First-principles data

Task: estimate the DFT (PBEsol) result for Nb (Im-3m, #229).
Answer: density of states within about 0.2 eV of the Fermi level 1.481 states/eV per atom and mean Fermi velocity 5.775 10⁵ m/s

Task: estimate the DFT (PBE) result for half-Heusler TiCoSb (remark: without LO-TO splitting).
Answer: highest zone-center phonon frequency 251 cm-1
In experiments on it, the highest zone-centre phonon is 264 cm⁻¹ (half-Heusler, 300 K, Raman spectroscopy).

Task: estimate the r²SCAN+rVV10 result for TiWAl2Co2 (Pm, #6) (remark: doubtful: it includes the strain energy of another functional's geometry).
Answer: energy relative to the Imm2 order 23.52 meV/atom

Task: estimate the DFT (PBE) result for Ag2LiScF6 (Fm-3m, #225) (at 6 GPa).
Answer: volume 12.1 Å³/atom

Q: What does PET-MAD-S 1.6 (machine-learned potential) give for WSi3C4 (P3m1, #156)?
A: The volume is 10.9 Å³/atom.

Task: estimate the DFT (PBE) result for Sn5Ge (Cm, #8) (+1.2% isotropic strain within the (010) plane).
Answer: volume 35.5 Å³/atom

Task: estimate the DFT (r2SCAN) result for TiAl (P3m1, #156).
Answer: volume 16.6 Å³/atom

Q: What does HSE06@PBE give for RbHS (P2_1/m, #11)?
A: The calculated smallest direct gap is 4.254 eV.

Task: estimate the PET-MAD-S 1.6 (machine-learned potential) result for HfZrO4 (I4_1/a, #88) (uniaxial strain ε = +0.8% along [001]).
Answer: volume 11.3 Å³/atom

Task: estimate the DFT (PBE) result for wurtzite ZnSe.
Answer: volume 23.7 Å³/atom
In the lab, it shows a volume of 22.39 Å³/atom (diffraction).

Q: What does SevenNet-l3i5 (machine-learned potential) give for Ta2MoOs (Fm-3m, #225) (+3% isotropic strain within the (001) plane)?
A: The energy relative to the unstrained cell is 15.85 meV/atom and the mean in-plane stress, positive in tension is 5.399 GPa.

Q: What does DFT-LDA give for Sn2GeTe3 (P-3m1, #164)?
A: The volume is 28.4 Å³/atom.

Task: estimate the MACE-MPA-0 (machine-learned potential) result for PtCoNi6 (P4/mmm).
Answer: bulk modulus 222 GPa

Task: estimate the DFT (r2SCAN) result for In3La (Pm-3m, #221).
Answer: density of states within about 0.2 eV of the Fermi level 0.515 states/eV per atom, shear modulus (Hill average) 31.08 GPa, Young's modulus (Hill average) 78.41 GPa, elastic constant C11 93.02 GPa, elastic constant C12 36.35 GPa and elastic constant C13 35.37 GPa

Q: What does PBE+D2 give for hcp Mg (P63/mmc) (+0.75% uniaxial strain along [11-20])?
A: The density of states within about 0.2 eV of the Fermi level is 0.401 states/eV per atom, the energy relative to the unstrained cell is 0.018 meV/atom and the uniaxial stress, positive in tension is 0.048 GPa.

Q: What does PBE+U give for LiYMnO4 (Pnma, #62)?
A: The lattice constant a is 11.30 Å, the lattice constant b is 6.196 Å and the lattice constant c is 5.205 Å.

Q: What does PBEsol+U give for sulvanite-type Cu3VSe4 (remark: without LO-TO splitting)?
A: The highest zone-center phonon frequency is 357 cm-1.
Measurements on Cu3VSe4 (P-43m) find a highest zone-centre phonon of 345.8 cm⁻¹ (nanostructure, Raman at 633 nm).

Q: What does DFT (r2SCAN) give for beta-SiC (at 10 GPa)?
A: The calculated band gap is 1.70 eV.
Experimentally, SiC (beta, F-43m) at ambient pressure has a band gap of 2.4 eV.

Task: estimate the DFT (PBE) result for Cu2O (Fm-3m).
Answer: volume 11.5 Å³/atom
As measured, Cu2O (Pn-3m) has a volume of 12.96 Å³/atom (diffraction).

Q: What does DFT (PBE) give for HfWO5 (Pm, #6)?
A: The shortest distance from O to its first shell of neighbours is 1.802 Å and the longest distance from O to its first shell of neighbours is 2.175 Å.

Task: estimate the DFT (PBE) result for CdHgTe2 (P3m1, #156) (38% unlike-species pairs, P3m1 ordering).
Answer: formation energy -0.30 eV/atom

Q: What does revTPSS give for FeNiB2 (Pmn2_1, #31) (remark: doubtful)?
A: The density of states within about 0.2 eV of the Fermi level is 0.266 states/eV per atom.

Task: estimate the MACE-MPA-0+D3(BJ) (machine-learned potential) result for InGa5As6 (Pmm2, #25).
Answer: volume 23.8 Å³/atom

Task: estimate the rev-vdW-DF2 result for VWSe2Te2 (P-6m2) (on the lattice of TaWSe2Te2).
Answer: density of states within about 0.2 eV of the Fermi level 0.492 states/eV per atom, spin polarisation near the Fermi level -38.99 % and largest spin moment on one atom 0.877 μB